{"formula": "Ti2Co", "sg": "I4/mmm", "xc": "HSE03", "atomic volume [Å3/atom]": 14.8, "measured": "Ti2Co (Fd-3m): volume = 12.70 Å³/atom (diffraction)"}
{"formula": "sodium bismuth lead oxide (NaBiPb₂O₆)", "sg": "C2/m, No. 12", "xc": "r2SCAN", "atomic volume [Å3/atom]": 16.6}